First-principles data

When the Cu_Pd defect in pyrite-type palladium diselenide (12.5% Cu) is calculated with LDA, the lattice constant a is 6.089 Å, the mean dopant–neighbour distance over the 6 closest atoms is 2.516 Å and the volume change per atom is -0.694 %.
When a nanosheet of monoclinic Sn2Ge2SSe3 (Pm) (1 layer) is calculated with rev-vdW-DF2, the CBM effective mass is 0.21 m0.
When a (10-10) slab of rhombohedral NiPt (R-3m) (5.4 Å film) is calculated with MEAM (force field), the specific surface energy is 1.9 J m⁻².
When a (11-20) slab of rhombohedral GaAlNP (R3m) (3.5 Å film) is calculated with PBE, the calculated minimum vertical band gap is 2.604 eV.
In the lab, ZrO2 (tetragonal, P42/nmc) shows a mean surface energy of 0.9 J/m² (nanostructure, surface enthalpy, nanocrystalline samples, area from XRD crystallite size, oxide melt solution calorimetry). When a (100) slab of t-zirconium(IV) oxide (7.1 Å film) is calculated with LDA, the specific surface energy is 1.4 J m⁻².
We ran PBEsol on the In_Mn defect in rhombohedral CdMnS2 (R3m) (25% In) and found that its net spin magnetic moment per cell is 14.03 Bohr magnetons and its highest spin magnetic moment among all atomic sites is 4.031 Bohr magnetons.
When a (100) slab of tetragonal Ga3NSb2 (I-4m2) (3.9 Å film) is calculated with PBEsol (remark: doubtful), the density of states N(E) averaged over approximately EF ± 0.2 eV is 0.101 states/eV per atom.
When a neutral Al-on-B antisite in AlBN2 (R3m) (28-atom cell, from the pure elements) is calculated with r2SCAN, the E_form is -1.6 eV.
When a nanosheet of trigonal ordered InSe0.5S0.5 (P-3m1) (1 layer) is calculated with HSE06@PBE (remark: doubtful), the E_vac − E_VBM is 6.6 eV.
When the neutral Sn_i defect in triclinic SnSi2Ge3 (P1) (24-atom cell, from the pure elements) is calculated with PBEsol (remark: doubtful), the E_form is 2.2 eV.
We ran r2SCAN+D3(BJ)-ATM on AlTaO4 (C2/m) and found that its E_form is -3.2 eV per atom.
We ran PBEsol on rhombohedral ScGaO3 (R3c) and found that its lattice constant a is 5.174 Å and its lattice constant c is 13.73 Å.
We ran r2SCAN on a nanosheet of β-zirconium chloronitride (3 layers) and found that its CBM effective mass is 0.54 m0.
We ran r2SCAN on the (111) surface of L12 Cu3Au (Pm-3m) (11.0 Å film) (remark: doubtful: it includes the strain energy of another functional's geometry) and found that its specific surface energy is 1.3 J m⁻².
Experiment gives In0.5Ga0.5N (alloy, wurtzite, P63mc) a band gap of 1.75 eV (film, 295 K, optical absorption). We ran PBEsol on the neutral N_Ga defect in tetragonal ordered In0.5Ga0.5N (P-4m2) (32-atom cell) and found that its calculated largest Eg near the Fermi energy is 0.515 eV and its calculated HOMO-LUMO gap is 0.515 eV.
We ran LDA on the neutral Se_S defect in trigonal In3GaSe3S (P3m1) (32-atom cell, from the pure elements) (remark: doubtful: it includes the strain energy of another functional's geometry) and found that its E_form is 0.2 eV.